Task: estimate the DFT-r2SCAN result for TiTa₂Si₂B₄ (Immm, no. 71).
Answer: mean atomic volume 10.6 Å³ per atom

Task: estimate the r²SCAN+U result for ramsdellite manganese dioxide.
Answer: mean atomic volume 10.0 Å³ per atom
In the lab, it shows a volume of 9.85 Å³/atom (diffraction).

Q: What does r²SCAN+rVV10 give for MgGeAs2 (I-42d)?
A: The mean atomic volume is 24.4 Å³ per atom.

Task: estimate the r²SCAN+rVV10 result for LiAl₂O₂N (Cmc2₁, no. 36).
Answer: mean atomic volume 10.1 Å³ per atom

Task: estimate the DFT-r2SCAN result for RhIrSi₂ (rhodium iridium silicide) (P2₁/m, no. 11).
Answer: mean atomic volume 13.9 Å³ per atom

Task: estimate the DFT-r2SCAN result for K₂NiCu₄F₂ (potassium nickel copper fluoride) (P4/nmm, no. 129).
Answer: mean atomic volume 15.2 Å³ per atom

Q: What does DFT-r2SCAN give for YPd₅Tl intermetallic (Cmmm, no. 65)?
A: The mean atomic volume is 17.3 Å³ per atom.

Task: estimate the r²SCAN+rVV10 result for K2Ag2PdTe3 (P4/nmm).
Answer: mean atomic volume 28.0 Å³ per atom

Q: What does r²SCAN+U give for Ti₂O₃ (titanium sesquioxide) (Cc, no. 9)?
A: The mean atomic volume is 11.3 Å³ per atom.
When Ti2O3 (R-3c) is measured, the volume is 10.44 Å³/atom (diffraction).

Q: What does DFT-r2SCAN give for BaMg4Ga (Pmma)?
A: The mean atomic volume is 27.3 Å³ per atom.

Q: What does DFT-r2SCAN give for Hf2OsTl (P4/mmm)?
A: The mean atomic volume is 20.0 Å³ per atom.

Task: estimate the DFT-HSE06 result for Ag₈GeS₆ (Pna2₁, no. 33).
Answer: mean atomic volume 20.6 Å³ per atom
In experiments on it, the volume is 19.99 Å³/atom (diffraction).

Task: estimate the DFT-r2SCAN result for BeAl₂C₂ (beryllium aluminum carbide) (P4̄m2, no. 115).
Answer: mean atomic volume 10.3 Å³ per atom

Q: What does DFT-r2SCAN give for Ti₁₁Ta₇Sn₉C₁₂ (titanium tantalum tin carbide) (P31m, no. 157)?
A: The mean atomic volume is 14.5 Å³ per atom.

Task: estimate the DFT-r2SCAN result for Ti₄Ru₃Pt intermetallic (Pmmm, no. 47).
Answer: mean atomic volume 14.7 Å³ per atom

Q: What does DFT-HSE06 give for Ga8Ti7WO28 (P1)?
A: The mean atomic volume is 12.7 Å³ per atom.

Task: estimate the r²SCAN+U+rVV10 result for Hg2P2Se6 (C2/c).
Answer: mean atomic volume 27.8 Å³ per atom

Q: What does r²SCAN+rVV10 give for Hf₄ZnBi₂ intermetallic (I4/mmm, no. 139)?
A: The mean atomic volume is 23.9 Å³ per atom.

Q: What does DFT-r2SCAN give for Ti₆O (titanium oxide) (P3̄1c, no. 163)?
A: The mean atomic volume is 15.2 Å³ per atom.
When it is measured, the volume is 15.49 Å³/atom (diffraction).

Q: What does DFT-r2SCAN give for BiRh₂Te₃ (bismuth rhodium telluride) (P2₁, no. 4)?
A: The mean atomic volume is 23.3 Å³ per atom.

Q: What does DFT-r2SCAN give for AlF₂ (aluminum difluoride) (Imma, no. 74)?
A: The mean atomic volume is 13.7 Å³ per atom.

Task: estimate the r²SCANh result for PtGe₂₃N₃₂ (R3̄m, no. 166).
Answer: mean atomic volume 9.9 Å³ per atom

Q: What does DFT-r2SCAN give for Th₃Pd₂Ge₄ (thorium palladium germanide) (C2/m, no. 12)?
A: The mean atomic volume is 22.0 Å³ per atom.

Task: estimate the r²SCAN+rVV10 result for Ca₂YAgHg₂O₆ (P2₁/m, no. 11).
Answer: mean atomic volume 16.2 Å³ per atom